First-principles data

When tetragonal Ni2SrBaSi2 (P4mm, #99) is calculated with DFT (PBEsol), the phonon-limited resistivity at 300 K is 33 μΩ cm. When tetragonal Cu2CdSiSe4 (I-42m, #121) is calculated with DFT-LDA, the hole mass (harmonic mean over directions) is 0.157 m_e, the shear modulus (Hill average) is 27.71 GPa, the Young's modulus (Hill average) is 74.02 GPa, the elastic constant C11 is 99.87 GPa and the elastic constant C12 is 65.97 GPa. We ran EV93 on cubic AlPtV (F-43m, #216) (in the unit cell of TaPtAl) (remark: doubtful: the gap is so narrow that the bands may be crossed or inverted) and found that its calculated band gap is 0.1 eV. We ran r2SCAN meta-GGA on moganite (SiO2) (C2/c) and found that its mean distance from Si to its 4 nearest neighbours is 1.614 Å. When hexagonal Mo2GeN (P63/mmc, #194) is calculated with DFT (PBEsol) (remark: doubtful: it relaxed to a cell whose proportions differ from the given one's by over 8%), the volume is 13 Å³/atom. When trigonal Ga2NiO4 (P-3m1, #164) is calculated with vdW-DF2, the calculated band gap is 0.0 eV. Experiment gives Ga2NiO4 (alloy, Fd-3m) a band gap of 3.8 eV (film, spectroscopic ellipsometry). We ran SCAN on ZnCo3Al2 (P4/mmm) and found that its volume is 11 Å³/atom. We ran r2SCAN+rVV10 on orthorhombic PtHf2Si2 (Immm, #71) and found that its energy of formation is -1.0 eV/atom.